Crystal	Space group	System	expt.	Method	Calculated electronic band gap [eV]
rhombohedral In6WO12	R-3	+1.5% (0001) biaxial strain, out-of-plane dimension fixed	-	HSE06@PBE	3.44
cubic CuO	Fm-3m	-	-	rSCAN	0.00
monoclinic ordered PtGe0.5Si0.5	P21/m	(001)-plane biaxial strain: +1%	-	GGA-PBE	0.00
trigonal Zn2NCl	P3m1	(0001)-plane biaxial strain: -1%	unstrained Zn2NCl (Pna21): band gap 3.21 eV	PBEsol0	1.60
cubic Cs3AlF6	-	uniaxial strain ∥ [111]: -1%	-	r²SCAN	7.40
InAl2N3	Cm	-	-	PBE0@PBE	3.47
hexagonal Rb3Sb	-	+2.4% (0001) biaxial strain, out-of-plane dimension fixed	unstrained Rb3Sb (β, Fm-3m): band gap 1.0 eV	PBE0@PBE	1.23
Sr2TiNbO6	P4/mmm	+1.6% uniaxial strain along [110]	-	r²SCAN	0.00
IrCoAl2	P4/mmm	on the lattice of IrRhAl2	-	vdW-DF	0.00
monoclinic GaAl5P6	Cm	under uniaxial strain of -2.4% in the [010] direction, other dimensions fixed	-	HSE06@PBE	2.11
rutile-type WO2	-	(001)-plane biaxial strain: +3%	-	LDA	0.00
tetragonal Ba3HfSn2O9	P4/mmm	-	-	GGA-PBEsol	1.47